First-principles data

Crystal & Space group & Case & experiment & Method & Remark & Result \\
\hline
hexagonal Cu₅Ta & P-62m & - & - & LDA & - & DOS within ~0.2 eV of EF 0.429 states/eV per atom \\
orthorhombic CdCu₂SiS₄ & Pmn2₁ & - & - & r2SCAN & without LO-TO splitting & ω_max(Γ) 518 cm-1 \\
tetragonal NaPVO₄ & I-4 & - & - & HSE06 & - & largest single-site spin moment (m_max) 2.637 μB \\
tetragonal Sn₄S₅ & I4/m & - & - & HSE06 & - & B0 50 GPa \\
tetragonal AuAg₂MnS₄ & I-42m & biaxial ε∥ = +1%, (001) plane & - & r2SCAN & - & out-of-plane strain normal to (001) -1.900 % \\
BaSc3Al8 & P3m1 & - & - & rev-vdW-DF2 & - & DOS within ~0.4 eV of EF 0.594 states/eV per atom \\
monoclinic InAl₂GaAsBi₃ & Pm & - & - & LDA & - & V/N 30 Å³ per atom \\
tetragonal Pt₅SiAs & P4/mmm & - & - & MACE-MPA-0 (machine-learned potential) & doubtful: the cell is unstable against strain in DFT & stiffness matrix element C44 51.04 GPa; Hill-averaged Poisson ratio 0.436 \\
tetragonal ZrGe₅Ta₂C₂ & I4/mmm & - & - & HISS & - & V/N 16 Å³ per atom \\
trigonal TiHfN & P3m1 & - & - & r2SCAN & - & resistivity–mean free path product in the basal plane 11.37 10⁻¹⁶ Ω m²; ρ × λ parallel to the c axis 9.799 10⁻¹⁶ Ω m² \\
CuAu-ordered InCuS₂ & - & - & InCuS2 (I-42d): formation enthalpy -221.7 kJ/mol & BEEF-vdW & - & ΔHf -0.5 eV/atom \\
tetragonal Ga₂CdSe₄ & P-42m & - & Ga2CdSe4 (I-4): static permittivity 8.2 (along c) & r2SCAN & - & static relative permittivity 10 \\